Computed values

Calculations on rhombohedral lead(II) metasilicate in R32, rhombohedral with revPBE yield a mean atomic volume of 12 Å3/atom. Experiment gives PbSiO3 (P2/c) a volume of 14.79 Å³/atom (diffraction).
With PW91, we obtain for trigonal In₂GaN₃ in P-3m1, trigonal (+2.25% equibiaxial strain in (10-10)) a mean atomic volume of 13 Å3/atom.
Calculations on orthorhombic W₂MoSi₆ in C222, orthorhombic with rev-vdW-DF2 yield a mean atomic volume of 14 Å3/atom.
With PBE+D3, we obtain for trigonal Al₄TeSeS₂ in P3m1, trigonal (+1.5% equibiaxial strain in (0001)) a mean atomic volume of 25 Å3/atom.
Calculations on Ga6N5P in P3m1 (+1% biaxial strain in the (0001) plane) with GFN1-xTB (tight binding) yield a mean atomic volume of 15 Å3/atom.
With MACE-MPA-0+D3(BJ) (machine-learned potential), we obtain for ScInO3 in R3c (at 6 GPa) a mean atomic volume of 12 Å3/atom.
Calculations on cubic nickel(IV) oxide in Fd-3m, cubic (-3% equibiaxial strain in (001)) with DFT (PBE) yield a mean atomic volume of 10 Å3/atom.
Calculations on Cs2SnICl5 in I4mm with PET-MAD-S 1.6 (machine-learned potential) yield a mean atomic volume of 35 Å3/atom.
With DFT-LDA, we obtain for Ga2NAs in P-4m2 a mean atomic volume of 16 Å3/atom.
Calculations on tetragonal Ti₅B₂Si in I4/mcm, tetragonal with DFT (PBEsol) yield a mean atomic volume of 13 Å3/atom.
Calculations on orthorhombic Au₂Ta₂P₃Cl₃ in Amm2, orthorhombic with DFT (PBE) yield a mean atomic volume of 20 Å3/atom.
With DFT (PBE), we obtain for hexagonal InCuSc₂O₄ in P-6m2, hexagonal a mean atomic volume of 14 Å3/atom.
With SevenNet-l3i5 (machine-learned potential), we obtain for trigonal Sn₂SbAuTe₅ in P3m1, trigonal a mean atomic volume of 31 Å3/atom.
With rev-vdW-DF2, we obtain for orthorhombic W₃MoSe₈ in Pmm2, orthorhombic (under uniaxial strain of -0.8% in the [100] direction) a mean atomic volume of 20 Å3/atom.
With DFT-LDA, we obtain for rhombohedral Cs₂In₂Br₃F₃ in R3m, rhombohedral a mean atomic volume of 26 Å3/atom.
Calculations on AsTaS4 in Cmmm with MACE-MPA-0 (machine-learned potential) yield a mean atomic volume of 22 Å3/atom.